Calculated properties

With PET-MAD-S 1.6 (machine-learned potential), we obtain for InGaTe$_2$ [No. 23] (+1.2% biaxial strain in the (001) plane) a volume of 31.4 Å³/atom. With DFT-PBE, we obtain for Cu2SbBi [P-6m2] a volume of 20.9 Å³/atom. Calculations on InAl$_3$ [No. 65] with PET-OMat-S (machine-learned potential) (remark: doubtful: it relaxed to a cell whose proportions differ from the given one's by over 8%) yield a volume of 19.3 Å³/atom. Calculations on simple cubic Sb with DFT (LDA) yield a volume of 28.4 Å³/atom. Experiment gives it a volume of 31.55 Å³/atom (diffraction). With PET-OMat-S (machine-learned potential), we obtain for Cd$_4$SnSe$_4$Te [No. 160] a volume of 25.5 Å³/atom. Calculations on BaSr$_2$Ti$_2$SnO$_9$ [No. 156] (+2% biaxial strain in the (11-20) plane) with PET-OMat-S (machine-learned potential) yield a volume of 13.5 Å³/atom. With rVV10, we obtain for AlBAs$_2$ [No. 164] a volume of 16.6 Å³/atom. With rev-vdW-DF2, we obtain for ScGe2SbTe5 [P3m1] (-1% biaxial strain in the (0001) plane) a volume of 28.8 Å³/atom. With DFT-PBEsol, we obtain for CaPb$_2$PSb [No. 156] a volume of 29.7 Å³/atom. Calculations on Ru2HgSi [P4/mmm] with PET-MAD-S 1.6 (machine-learned potential) yield a volume of 14.6 Å³/atom. With DFT-PBE, we obtain for GaAl$_4$Sb$_5$ [No. 160] a volume of 30.2 Å³/atom. With DFT-PBEsol, we obtain for InGa4As5 [I-4m2] a volume of 23.7 Å³/atom. With PBE+D3(BJ), we obtain for WMo3S8 [P-6m2] a volume of 17.3 Å³/atom. Calculations on SnSi2O6 [C2] with DFT-PBE yield a volume of 14.9 Å³/atom. Calculations on SrNdZnTaO$_6$ [No. 216] with DFT-PBE (remark: not the ground state) yield a volume of 13.0 Å³/atom. With SevenNet-0 (machine-learned potential), we obtain for MnTe [Fm-3m] (+1.5% biaxial strain in the (111) plane) (remark: not the ground state) a volume of 24.4 Å³/atom. Experiment gives unstrained MnTe (P63/mmc) a volume of 26.62 Å³/atom (diffraction).